We ran revPBE on nickel tungstate (No. 13) (remark: doubtful: it includes the strain energy of another functional's geometry) and found that its formation energy is -1.59 eV/atom. Experimentally, it has a formation enthalpy of -1128.8 kJ/mol (monoclinic, 298 K).
When Ir2MoSi2Zr (No. 31) is calculated with MACE-MPA-0 (machine-learned potential), the formation energy is -0.84 eV/atom.
When alpha-LiAlO2 (R-3m) is calculated with MACE-MPA-0 (machine-learned potential), the formation energy is -2.85 eV/atom. Measurements on LiAlO2 (phase not stated) find a formation enthalpy of -1188.7 kJ/mol (298 K).
When NbO10Ta2V (No. 6) is calculated with PBEsol, the formation energy is -2.64 eV/atom.
When B2 RuAl (Pm-3m) is calculated with PBE, the formation energy is -0.65 eV/atom. In experiments on it, the formation enthalpy is -120 kJ/mol.
When Mg3Zn2CdO6 (P31m) is calculated with PBE+D3 (remark: doubtful: it includes the strain energy of another functional's geometry), the formation energy is -1.93 eV/atom.
When C2SiZr (No. 186) is calculated with PBEsol, the formation energy is 0.02 eV/atom.
We ran PBEsol on a free-standing 2D crystal of ReS4V and found that its formation energy is -0.90 eV/atom.
When CaMg2 (No. 194) is calculated with PBE (remark: doubtful: it includes the strain energy of another functional's geometry), the formation energy is -0.13 eV/atom. When CaMg2 (P63/mmc) is measured, the formation enthalpy is -40.2 kJ/mol, or -0.139 eV/atom (Laves phase, 298 K, Sn solution calorimetry).
When Ga2SeTe3Tl2 (No. 42) is calculated with SevenNet-l3i5 (machine-learned potential), the formation energy is -0.43 eV/atom.
We ran PET-OMat-S (machine-learned potential) on Li2CdSiGe2 (R3m) and found that its formation energy is -0.10 eV/atom.
We ran MACE-MPA-0 (machine-learned potential) on Al5C6Nb (No. 12) and found that its formation energy is 0.26 eV/atom.
We ran r²SCAN+D3(BJ) on AlAs2AuLi2 (No. 160) (remark: doubtful: it includes the strain energy of another functional's geometry) and found that its formation energy is -0.53 eV/atom.
We ran PBE on CSnZr2 MAX phase (No. 194) (remark: doubtful: it includes the strain energy of another functional's geometry) and found that its formation energy is -0.82 eV/atom.
When Bi3Se4 (No. 166) is calculated with LDA, the formation energy is -0.30 eV/atom. Measurements on it find a formation enthalpy of -204.5 kJ/mol, or -0.3028 eV/atom (powder, 298 K, EMF of concentration cells).
We ran LDA on zinc-blende ZnS (No. 216) (remark: doubtful: it includes the strain energy of another functional's geometry) and found that its formation energy is -0.90 eV/atom. In the lab, ZnS (F-43m) shows a formation enthalpy of -49.2 kcal/mol (zinc blende, 298 K).
When AlAs3In5P2Sb (No. 1) is calculated with PBEsol (remark: doubtful: it includes the strain energy of another functional's geometry), the formation energy is -0.20 eV/atom.
We ran WC on BaCaGe2H4O8 (No. 82) (remark: doubtful: it includes the strain energy of another functional's geometry) and found that its formation energy is -1.92 eV/atom.
When tellurobismuthite (bismuth telluride) is calculated with PBEsol (remark: doubtful: it includes the strain energy of another functional's geometry), the formation energy is -0.21 eV/atom. Measurements on Bi2Te3 (R-3m) find a formation enthalpy of -79.21 kJ/mol (powder, 298 K, EMF of concentration cells).
When Ca3Ag3AsP2 (P-62m) is calculated with LDA, the formation energy is -0.86 eV/atom.
When a free-standing 2D crystal of MgSnTe4Ti (No. 160) (1 monolayer) is calculated with LDA (remark: doubtful: it includes the strain energy of another functional's geometry), the formation energy is -0.40 eV/atom.
We ran r2SCAN on MoMnCo2P2 (Pmn21) (remark: doubtful: it includes the strain energy of another functional's geometry) and found that its formation energy is -0.60 eV/atom.
We ran PBE+D3(BJ) on a free-standing 2D crystal of Bi2MnSe2Te2 (No. 166) (1 monolayer) and found that its formation energy is -0.23 eV/atom.
We ran SCAN on CaH4Mg (No. 11) (remark: doubtful: it includes the strain energy of another functional's geometry) and found that its formation energy is -0.45 eV/atom.